Calculated properties

## tetragonal MnMoRh$_2$ [I4/mmm]
r2SCAN results
remark: metallic, and in good metals electrons carry most of the heat
K/μ: 2.10
compressional wave velocity: 5.84 km/s
transverse elastic wave velocity v$_t$: 3.16 km/s
Debye-averaged speed of sound: 3.52 km/s
Debye temperature: 434 K
minimum lattice contribution to the thermal conductivity: 1.2 W/mK

## monoclinic As$_3$Mn$_4$ [C2/m]
r2SCAN results
remark: metallic, and in good metals electrons carry most of the heat
K/μ: 1.74
compressional wave velocity: 4.33 km/s
transverse elastic wave velocity v$_t$: 2.47 km/s
Debye-averaged speed of sound: 2.75 km/s
Debye temperature: 317 K
minimum lattice contribution to the thermal conductivity: 0.78 W/mK

## orthorhombic Al$_4$As$_2$O$_9$ [Pbam]
r2SCAN results
K/μ: 1.52
compressional wave velocity: 7.65 km/s
transverse elastic wave velocity v$_t$: 4.53 km/s
Debye-averaged speed of sound: 5.01 km/s
Debye temperature: 666 K
minimum lattice contribution to the thermal conductivity: 1.8 W/mK

## trigonal In$_7$Mg$_2$ [P$\bar{3}$1m]
r2SCAN results
remark: metallic, and in good metals electrons carry most of the heat
K/μ: 5.68
compressional wave velocity: 2.64 km/s
transverse elastic wave velocity v$_t$: 0.99 km/s
Debye-averaged speed of sound: 1.13 km/s
Debye temperature: 115 K
minimum lattice contribution to the thermal conductivity: 0.30 W/mK

## C20H38N2O8 [P-1]
r2SCAN+rVV10 results
K/μ: 2.05
compressional wave velocity: 3.96 km/s
transverse elastic wave velocity v$_t$: 2.15 km/s
Debye-averaged speed of sound: 2.40 km/s
Debye temperature: 362 K
minimum lattice contribution to the thermal conductivity: 1.2 W/mK

## rhombohedral Ag$_6$CuF$_{12}$ [R$\bar{3}$]
r2SCAN results
K/μ: 4.68
compressional wave velocity: 3.94 km/s
transverse elastic wave velocity v$_t$: 1.61 km/s
Debye-averaged speed of sound: 1.82 km/s
Debye temperature: 224 K
minimum lattice contribution to the thermal conductivity: 0.68 W/mK

## hexagonal C$_2$Mn$_4$SiZn [P$\bar{6}$m2]
r2SCAN results
remark: metallic, and in good metals electrons carry most of the heat
K/μ: 1.95
compressional wave velocity: 6.66 km/s
transverse elastic wave velocity v$_t$: 3.68 km/s
Debye-averaged speed of sound: 4.10 km/s
Debye temperature: 549 K
minimum lattice contribution to the thermal conductivity: 1.6 W/mK

## orthorhombic Ge$_3$Pt$_2$Y$_3$ [Cmcm]
r2SCAN results
remark: metallic, and in good metals electrons carry most of the heat
K/μ: 1.76
compressional wave velocity: 4.66 km/s
transverse elastic wave velocity v$_t$: 2.65 km/s
Debye-averaged speed of sound: 2.95 km/s
Debye temperature: 321 K
minimum lattice contribution to the thermal conductivity: 0.74 W/mK

## rhombohedral BBe$_2$F$_2$O$_3$Tl [R32]
r2SCAN results
K/μ: 1.57
compressional wave velocity: 4.83 km/s
transverse elastic wave velocity v$_t$: 2.83 km/s
Debye-averaged speed of sound: 3.14 km/s
Debye temperature: 404 K
minimum lattice contribution to the thermal conductivity: 1.1 W/mK

## trigonal BaOTeZn [P3m1]
r2SCAN+rVV10 results
K/μ: 2.35
compressional wave velocity: 3.70 km/s
transverse elastic wave velocity v$_t$: 1.93 km/s
Debye-averaged speed of sound: 2.16 km/s
Debye temperature: 219 K
minimum lattice contribution to the thermal conductivity: 0.49 W/mK

## rhombohedral MgO$_{24}$Rh$_3$S$_6$ [R3]
r2SCAN results
K/μ: 1.64
compressional wave velocity: 5.71 km/s
transverse elastic wave velocity v$_t$: 3.31 km/s
Debye-averaged speed of sound: 3.68 km/s
Debye temperature: 472 K
minimum lattice contribution to the thermal conductivity: 1.3 W/mK

## hexagonal BaNbO$_3$ [P6$_3$/mmc]
r2SCAN results
K/μ: 2.10
compressional wave velocity: 5.83 km/s
transverse elastic wave velocity v$_t$: 3.15 km/s
Debye-averaged speed of sound: 3.51 km/s
Debye temperature: 429 K
minimum lattice contribution to the thermal conductivity: 1.1 W/mK

## cubic AgIn$_{12}$La$_4$ [Im$\bar{3}$m]
r2SCAN results
remark: metallic, and in good metals electrons carry most of the heat
K/μ: 1.80
compressional wave velocity: 3.68 km/s
transverse elastic wave velocity v$_t$: 2.08 km/s
Debye-averaged speed of sound: 2.31 km/s
Debye temperature: 231 K
minimum lattice contribution to the thermal conductivity: 0.49 W/mK

## orthorhombic GaLaNiZn$_2$ [Imm2]
r2SCAN results
remark: metallic, and in good metals electrons carry most of the heat
K/μ: 5.07
compressional wave velocity: 3.90 km/s
transverse elastic wave velocity v$_t$: 1.54 km/s
Debye-averaged speed of sound: 1.75 km/s
Debye temperature: 197 K
minimum lattice contribution to the thermal conductivity: 0.56 W/mK

## monoclinic C$_7$H$_5$BrN$_2$ [P2$_1$/c]
r2SCAN+rVV10 results
K/μ: 2.19
compressional wave velocity: 3.00 km/s
transverse elastic wave velocity v$_t$: 1.60 km/s
Debye-averaged speed of sound: 1.78 km/s
Debye temperature: 240 K
minimum lattice contribution to the thermal conductivity: 0.70 W/mK

## hexagonal AuIn$_3$Pt$_2$Sc$_3$ [P$\bar{6}$2m]
r2SCAN results
remark: metallic, and in good metals electrons carry most of the heat
K/μ: 2.31
compressional wave velocity: 4.27 km/s
transverse elastic wave velocity v$_t$: 2.24 km/s
Debye-averaged speed of sound: 2.50 km/s
Debye temperature: 276 K
minimum lattice contribution to the thermal conductivity: 0.67 W/mK

## tetragonal Ga$_2$Ru$_3$W [P4/mmm]
r2SCAN results
remark: metallic, and in good metals electrons carry most of the heat
K/μ: 2.64
compressional wave velocity: 5.48 km/s
transverse elastic wave velocity v$_t$: 2.75 km/s
Debye-averaged speed of sound: 3.08 km/s
Debye temperature: 381 K
minimum lattice contribution to the thermal conductivity: 1.1 W/mK

## rhombohedral Fe$_3$Ge$_2$V$_2$ [R3m]
r2SCAN results
K/μ: 1.87
compressional wave velocity: 6.98 km/s
transverse elastic wave velocity v$_t$: 3.90 km/s
Debye-averaged speed of sound: 4.34 km/s
Debye temperature: 560 K
minimum lattice contribution to the thermal conductivity: 1.5 W/mK

## rhombohedral FeO$_{24}$P$_6$Sb$_3$ [R3]
r2SCAN+U results
K/μ: 1.36
compressional wave velocity: 6.01 km/s
transverse elastic wave velocity v$_t$: 3.66 km/s
Debye-averaged speed of sound: 4.05 km/s
Debye temperature: 511 K
minimum lattice contribution to the thermal conductivity: 1.3 W/mK

## orthorhombic Ba$_2$NiSi$_3$ [Fmmm]
r2SCAN results
remark: metallic, and in good metals electrons carry most of the heat
K/μ: 1.64
compressional wave velocity: 4.86 km/s
transverse elastic wave velocity v$_t$: 2.82 km/s
Debye-averaged speed of sound: 3.13 km/s
Debye temperature: 320 K
minimum lattice contribution to the thermal conductivity: 0.69 W/mK

## triclinic CuLu$_3$O$_6$ [P$\bar{1}$]
r2SCAN results
K/μ: 2.21
compressional wave velocity: 5.37 km/s
transverse elastic wave velocity v$_t$: 2.85 km/s
Debye-averaged speed of sound: 3.18 km/s
Debye temperature: 412 K
minimum lattice contribution to the thermal conductivity: 1.2 W/mK

## orthorhombic B$_2$Fe$_5$Y [Immm]
r2SCAN results
remark: metallic, and in good metals electrons carry most of the heat
K/μ: 1.65
compressional wave velocity: 6.67 km/s
transverse elastic wave velocity v$_t$: 3.86 km/s
Debye-averaged speed of sound: 4.29 km/s
Debye temperature: 561 K
minimum lattice contribution to the thermal conductivity: 1.5 W/mK

## CO2 [P42/mnm]
r2SCAN+rVV10 results
K/μ: 1.94
compressional wave velocity: 3.17 km/s
transverse elastic wave velocity v$_t$: 1.76 km/s
Debye-averaged speed of sound: 1.96 km/s
Debye temperature: 245 K
minimum lattice contribution to the thermal conductivity: 0.66 W/mK
experiment: CO2 (Pa-3): longitudinal speed of sound 2.9 km/s (80 K, sound velocity measurement by Yamashita and Kato), transverse speed of sound 1.65 km/s (80 K, sound velocity measurement by Yamashita and Kato), Debye temperature 151.8 K (calorimetric, low-temperature limit)

## cubic C$_{12}$La$_{21}$Mn$_8$Sn$_7$ [Fm$\bar{3}$m]
r2SCAN results
remark: metallic, and in good metals electrons carry most of the heat
K/μ: 1.55
compressional wave velocity: 4.31 km/s
transverse elastic wave velocity v$_t$: 2.54 km/s
Debye-averaged speed of sound: 2.82 km/s
Debye temperature: 290 K
minimum lattice contribution to the thermal conductivity: 0.63 W/mK